Calculated properties

crystal & symmetry & system & experiment & method & volume [Å³/atom] \\
\hline
NbY₃O₇ & C222₁ & - & - & HSE & 13 \\
WCsS₃ & C2/m & - & - & r2SCAN+rVV10 & 29 \\
NH4Mg3AlSi3O10(OH)2 & P21 & - & - & r²SCAN & 10 \\
ReW₄Si₁₀ & Immm & - & - & r²SCAN & 13 \\
Fr2AgVSe4 & Fddd & - & - & r2SCAN+rVV10 & 34 \\
W₂Te₃Se & Cmce & - & - & r2SCAN+rVV10 & 25 \\
Zn₃Ca₃Sb₄ & I-43d & - & - & r²SCAN & 25 \\
WTiO₄ & P2/c & - & - & r2SCAN+U & 12 \\
BN (boron nitride) & P-62c & - & BN (F-43m): volume 5.91 Å³/atom (diffraction) & r2SCAN+D4 & 9 \\
Ti₄ScN₄ & I4/m & - & - & r²SCAN & 11 \\
MoZn₃N₄ & P6₃mc & - & MoZn3N4 (Pmn21): volume 12.33 Å³/atom (295 K, diffraction) & HSE & 12 \\
Bi₄Lu₄Na₈HTe₁₆ & C2/m & NM calculation & - & r2SCAN+rVV10 & 30 \\
MgZr2Cu2 & P4/mbm & - & - & GGA-PBEsol & 18 \\
Zr13Nb6C18O2 & R-3m & - & - & r²SCAN & 12 \\
TlBi23Al8O48 & P1 & - & - & r2SCANh & 15 \\
InLi₅Te₃ & Cmcm & - & - & r2SCAN+rVV10 & 25 \\
AlZn₄AsS₄ & Cmc2₁ & - & - & r²SCAN & 20 \\
VTaO₄ & P2/c & - & - & r2SCAN+rVV10 & 11 \\
In₁₁Bi₂Se₁₆ & R-3m & - & - & r2SCAN+rVV10 & 28 \\
Zr33PdAu11C30 & P31m & - & - & r²SCAN & 14 \\
Bi₂Ba₅O₂ & Pnma & - & - & r2SCAN+rVV10 & 35 \\
SrCaI4 & P212121 & - & - & r2SCAN+rVV10 & 39 \\
CoCaSi & P4/nmm & - & - & r2SCAN+rVV10 & 19 \\
Pt₃Sb & Pm-3m & - & - & r²SCAN & 17 \\